Simulation summary

- GaB3NPAs2 (Cm, monoclinic): PET-OMAD-S+D3(BJ) (machine-learned potential) atomic volume 12 Å3/atom
- scrutinyite-type tin(IV) oxide: SOGGA atomic volume 12 Å3/atom [expt.: SnO2 (P42/mnm): volume = 11.97 Å³/atom (diffraction)]
- HfSc3Zn2Al6 (R3m): PBEsol atomic volume 17 Å3/atom
- CaCoF5 (C2/m, monoclinic): PBEsol atomic volume 14 Å3/atom
- BaTi2SnO6 (P4/mmm): r²SCAN atomic volume 12 Å3/atom
- C2F4 (perfluoroethylene) (P2_1/c, monoclinic): BLYP+D3(BJ) atomic volume 12 Å3/atom
- TiIrCu4 (F-43m), +2.4% biaxial strain in the (001) plane: PBEsol atomic volume 13 Å3/atom
- CuHf (Pm-3m, cubic): SevenNet-l3i5 (machine-learned potential) atomic volume 17 Å3/atom
- Pb3SnHgS5 (R3m, rhombohedral): HSE06 atomic volume 25 Å3/atom
- CrPd2 (Fmmm, orthorhombic): r²SCAN atomic volume 15 Å3/atom
- Ag2CaBr4 (C2/m, monoclinic): PBEsol atomic volume 29 Å3/atom
- rock-salt scandium(III) nitride (Fm-3m, cubic), +1% biaxial strain in the (001) plane: LDA atomic volume 11 Å3/atom [expt.: unstrained ScN (Fm-3m): volume = 11.46 Å³/atom (diffraction)]
- Cs2Sn2STe2 (C2/m, monoclinic): MACE-MPA-0+D3(BJ) (machine-learned potential) atomic volume 39 Å3/atom
- ordered Si3.5Ge0.5C3 (R3m, rhombohedral), at 2 GPa: GFN1-xTB (tight binding) atomic volume 13 Å3/atom
- Cu3Al (Pmmn, orthorhombic): r²SCAN atomic volume 12 Å3/atom
- Ni9Al2Si (P4/mmm, tetragonal), at 1.5 GPa: r²SCAN atomic volume 11 Å3/atom